First-principles data

TiVMnCo (#99), (1 1 0) surface, 8.2 Å film / PBEsol / calculated E<sub>gap</sub> 0.00 eV
KSnAs (#186), (10-10) surface, 3.6 Å film / HSEsol / calculated E<sub>gap</sub> 1.11 eV; vs expt.: bulk KSnAs (P63mc): optical gap 0.65 eV (from a Tauc plot for an indirect gap, at an unstated temperature, by diffuse reflectance)